β-cristobalite SiO₂ [Fd3̄m, No. 227], +1.2% [001] uniaxial strain by DFT (PBE) → electron band mass 0.58 m0 [measured: SiO2 (amorphous): electron mass 0.5 m_e (film, tunnelling effective mass, thermally grown thin oxide, Fowler-Nordheim tunnelling)]
TaP [P6̄m2, No. 187], (0001)-plane biaxial strain: +2.4% by DFT-LDA → lowest ω_opt(Γ) (< 0 if imaginary) 339.1 1/cm
TaNbC [P3m1, No. 156] by PET-OMAD-S (machine-learned potential) (remark: without LO-TO splitting) → highest-frequency Γ mode without LO–TO splitting 652 1/cm
LiCo2S2O2 [Cm], +2.4% biaxial strain in the (001) plane by DFT (PBEsol) (remark: doubtful) → density of states within about 0.4 eV of the Fermi energy 0.570 states/eV per atom
NiSi₂ [I4/mcm, No. 140] by DFT (PBEsol) → density of states within about 0.2 eV of the Fermi energy 0.305 states/eV per atom
BaPbSn₂O₆ [Amm2, No. 38], (001)-plane biaxial strain: +0.8% by DFT (PBE) → volume per atom 15 Å3/atom
GeSiO₄ [Cmmm, No. 65], +3% biaxial (001) strain at constant perpendicular cell length by DFT-LDA (remark: without LO-TO splitting) → highest-frequency Γ mode without LO–TO splitting 822 1/cm
NbWS₄ [Cm, No. 8] by PBE+D3(BJ) → a 11.92 angstrom, b-axis length 3.230 angstrom, c lattice constant 5.609 angstrom, crystal density 6.309 g/cm3, avg. NN distance r_NN 2.417 angstrom, conventional-cell β 99.15 degrees
MnTe [P6₃/mmc, No. 194], [0001], [112̄0] shear strain component = +1.12% by DFT (PBEsol) → magnetic moment 0.0 μB per atom
Lu₃CuS₃Te₂ [P6̄2m, No. 189] by PET-OMAD-S (machine-learned potential) → heat of formation -0.9 eV atom⁻¹
Sc3In2Ga3 [P-6m2], +2% uniaxial strain along [0001], other dimensions held by DFT-LDA → avg. NN distance r_NN 2.884 angstrom, shortest In nearest-neighbour distance 2.979 angstrom, maximum first-shell bond length around indium 3.162 angstrom
LaLuY₂O₆ [Pm, No. 6], -3% [010] uniaxial strain by DFT (PBEsol) → volume per atom 14 Å3/atom
BaSe2 [I4/mmm] by GW (G0W0@PBEsol) → theoretical energy gap 2.2 eV
Nb2WVO8 [Cmm2] by LAK → density of states within about 0.4 eV of the Fermi energy 0.215 states/eV per atom, degree of spin polarisation around E_F 34.16 %, largest local spin magnetic moment μ_spin 2.036 μ_B
Na₂HgSiO₄ [C222₁, No. 20] by HSE06@PBE → theoretical energy gap 3.1 eV
HfZr₃O₈ [Pmm2, No. 25], +2% uniaxial deformation along [010], cell otherwise fixed by PET-MAD-S 1.6 (machine-learned potential) → strain energy E_s 5.079 meV/atom, uniaxial tensile stress (negative in compression) 7.141 GPa
Ru₂Co₂PtSi₁₀ [R3m, No. 160] by MACE-MPA-0 (machine-learned potential) → c44 32.00 GPa, ν_VRH 0.443, v_L (polycrystal) 5.557 km s⁻¹, aggregate shear-wave velocity V_S 1.782 km s⁻¹, Θ_D (elastic) 247.5 K
NiAs-type AlAs [P63/mmc] by PBE+D3(BJ) → lowest ω_opt(Γ) (< 0 if imaginary) 163.5 1/cm
Li₂MnV₃O₈ [R3̄m, No. 166], P = 2 GPa by LAK → density of states within about 0.4 eV of the Fermi energy 0.288 states/eV per atom, degree of spin polarisation around E_F 98.35 %, largest local spin magnetic moment μ_spin 3.435 μ_B
BeCd₃S₂Se₂ [P3m1, No. 156], (112̄0)-plane biaxial strain: +1% by HSE06@PBE → theoretical energy gap 1.7 eV
PtTe [R3̄m, No. 166], +1.5% biaxial (0001) strain at constant perpendicular cell length by vdW-DF-cx → density of states within about 0.2 eV of the Fermi energy 0.521 states/eV per atom, Fermi velocity averaged over the Fermi surface 7.170 10⁵ m/s, strain energy E_s 7.215 meV/atom, ⟨σ_∥⟩ (tension positive) 2.960 GPa
Ce2GaSb4As [I4mm] by PET-OMat-S (machine-learned potential) → volume per atom 25 Å3/atom
trigonal Te [P3121] by PET-OMat-S (machine-learned potential) (remark: doubtful: it relaxed to a cell whose proportions differ from the given one's by over 8%) → c44 22.73 GPa, ν_VRH 0.295, v_L (polycrystal) 2.567 km s⁻¹, aggregate shear-wave velocity V_S 1.385 km s⁻¹, Θ_D (elastic) 140.5 K [measured: C44 30.94 GPa (trigonal, single crystal, 298 K), Poisson's ratio 0.33 (hexagonal), longitudinal speed of sound 2610 m/s, transverse speed of sound 1.41 km/s (polycrystal, 98% dense, ultrasonic pulse-echo), Debye temperature 153 K (trigonal)]
B₆N₅P [Cm, No. 8], +2% biaxial (010) strain at constant perpendicular cell length by r²SCAN+D3(BJ)-ATM → theoretical smallest direct gap 2.187 eV